GAM run on In4Ga2P5As [Cm], Se substituting for P (site 2 of 5), 1 in 15 finished: calculated largest Eg near the Fermi energy = 0.597 eV, calculated energy gap between occupied and unoccupied states = 0.000 eV
HSE06 run on ThFeH6 [R-3m], Lu substituting for Th, 1 in 4 finished: calculated largest Eg near the Fermi energy = 1.458 eV, calculated energy gap between occupied and unoccupied states = 0.000 eV, total spin moment ms of the cell = 1 Bohr magnetons, largest atomic spin magnetic moment = 0.491 Bohr magnetons
BEEF-vdW run on P2Se [P21/m], I substituting for Se, 1 in 8 finished: calculated largest Eg near the Fermi energy = 0.233 eV, calculated energy gap between occupied and unoccupied states = 0.000 eV
DSH run on FrNbOBr4 [C2, no. 5] finished: calculated largest Eg near the Fermi energy = 4.119 eV, calculated energy gap between occupied and unoccupied states = 4.119 eV
PBEsol run on In2Ga2Al3Sb7 [P1, no. 1] finished: calculated largest Eg near the Fermi energy = 0.409 eV, calculated energy gap between occupied and unoccupied states = 0.409 eV
mBJ run on rock-salt ZnO [Fm-3m], Ca substituting for Zn, 12.5% Ca finished: calculated largest Eg near the Fermi energy = 2.951 eV, calculated energy gap between occupied and unoccupied states = 2.951 eV [experiment: undoped ZnO (wurtzite, P63mc): band gap 3.2 eV]
HSE06 run on AlB2N3 [Pm, no. 6], neutral nitrogen vacancy (site 2 of 6), supercell size: 48 atoms finished: calculated largest Eg near the Fermi energy = 1.774 eV, calculated energy gap between occupied and unoccupied states = 1.209 eV, total spin moment ms of the cell = 1 Bohr magnetons, largest atomic spin magnetic moment = 0.114 Bohr magnetons
HSE06 run on Ga3AlNP3 [Pmm2, no. 25], germanium-for-aluminum substitution, 1 out of 4 finished: calculated largest Eg near the Fermi energy = 1.171 eV, calculated energy gap between occupied and unoccupied states = 0.000 eV
HSE06 run on Ba3SrNb2O9 [P-3m1, no. 164], zirconium-for-niobium substitution, 1 out of 4 finished: calculated largest Eg near the Fermi energy = 3.538 eV, calculated energy gap between occupied and unoccupied states = 0.000 eV, total spin moment ms of the cell = 1 Bohr magnetons, largest atomic spin magnetic moment = 0.301 Bohr magnetons
HSE06 run on Zn3SSeTe [Imm2], P substituting for Se, 1 in 5 finished: calculated largest Eg near the Fermi energy = 1.971 eV, calculated energy gap between occupied and unoccupied states = 0.000 eV
HISS run on SrNi2V2O8 [R-3, no. 148], neutral nickel vacancy, supercell size: 52 atoms finished: calculated largest Eg near the Fermi energy = 3.162 eV, calculated energy gap between occupied and unoccupied states = 0.072 eV, total spin moment ms of the cell = 0.000 Bohr magnetons, largest atomic spin magnetic moment = 1.751 Bohr magnetons
M05-2X run on Cd2InSbO6 [R3] finished: calculated largest Eg near the Fermi energy = 6.034 eV, calculated energy gap between occupied and unoccupied states = 6.034 eV
HSE06 run on LiCoPO4 [C2/c, no. 15], neutral phosphorus on the lithium site, supercell size: 42 atoms finished: calculated largest Eg near the Fermi energy = 2.180 eV, calculated energy gap between occupied and unoccupied states = 2.180 eV, total spin moment ms of the cell = 18 Bohr magnetons, largest atomic spin magnetic moment = 2.712 Bohr magnetons [experiment: undoped LiCoPO4 (Pnma): optical gap 4.6 eV (powder, main absorption edge in diffuse reflectance)]
LDA run on SrCaNI [P-6m2] finished: calculated largest Eg near the Fermi energy = 2.041 eV, calculated energy gap between occupied and unoccupied states = 2.041 eV
PBEsol run on Mg5Cd3S8 [P-4, no. 81], neutral cadmium on the magnesium site (site 4 of 4), supercell size: 32 atoms finished: calculated largest Eg near the Fermi energy = 2.225 eV, calculated energy gap between occupied and unoccupied states = 2.225 eV
HISS run on Ca2Sb2O7 [Fd-3m, no. 227], bismuth-for-antimony substitution, 1 out of 8 (remark: doubtful) finished: calculated largest Eg near the Fermi energy = 1.639 eV [experiment: Ca2Sb2O7 (Imma): optical gap 4.5 eV (from a Tauc plot, at an unstated temperature, by diffuse reflectance, on a powder)]